Task: estimate the DFT (PBEsol) result for LuHfNO₂ in Imma.
Answer: reciprocal of the direction-averaged inverse hole effective mass 0.343 m_e and median of the optical transition energies 6.213 eV

Q: What does DFT (PBEsol) give for Au₆Ga in R-3?
A: The V/N is 17 Å3/atom.

Task: estimate the MACE-MPA-0 (machine-learned potential) result for Cr₂NiB₂ in Immm (remark: without LO-TO splitting).
Answer: top zone-centre optical mode 820 cm-1

Task: estimate the hybrid DFT (HSE06) result for Ta8Co in I4/mmm (-1% biaxial strain in the (001) plane).
Answer: V/N 17 Å3/atom

Q: What does hybrid DFT (HSE06) give for In4GeO4 in Cmc21?
A: The calculated minimum direct energy gap is 1.610 eV.

Task: estimate the WC result for Mn₂FeCoP₄ in I-4.
Answer: DOS within ~0.2 eV of EF 0.784 states/eV per atom, spin polarization around the Fermi energy -29.32 % and highest spin moment of any atom 1.627 μB

Task: estimate the MVS result for HfZrSeO₅ in Pm (remark: doubtful: the differences between the cells may be largely numerical noise or rounding).
Answer: conduction-band effective mass 0.59 m_e

Q: What does SCAN give for Sn₄S₃Te in Amm2 (remark: doubtful: it includes the strain energy of another functional's geometry)?
A: The enthalpy of formation is -0.3 eV/atom.

Task: estimate the MACE-MPA-0 (machine-learned potential) result for PbGeSi₄N₈ in Pm.
Answer: modulus of rigidity (Hill average) 67.92 GPa, E_Hill 175.7 GPa, Voigt-Reuss-Hill Poisson ratio ν_VRH 0.293, polycrystalline longitudinal sound velocity 6.825 km s⁻¹, transverse wave speed cT in a polycrystalline solid 3.692 km s⁻¹ and ΘD (elastic) 535.8 K

Task: estimate the DFT (PBEsol) result for Pt₃Ni₃GeSi₅ in P4mm.
Answer: DOS within ~0.4 eV of EF 0.286 states/eV per atom, modulus of rigidity (Hill average) 63.71 GPa, E_Hill 171.6 GPa, C11 207.8 GPa, C12 174.6 GPa and C13 140.4 GPa

Task: estimate the PET-OMat-S (machine-learned potential) result for VS in Cmcm.
Answer: V/N 13 Å3/atom
As measured, VS (P63/mmc) has a volume of 14.21 Å³/atom (diffraction).

Task: estimate the r2SCAN+D3(BJ) result for C2H6Mg in P21/c (on the lattice of C2H6Zn).
Answer: conduction-band effective mass 0.53 m_e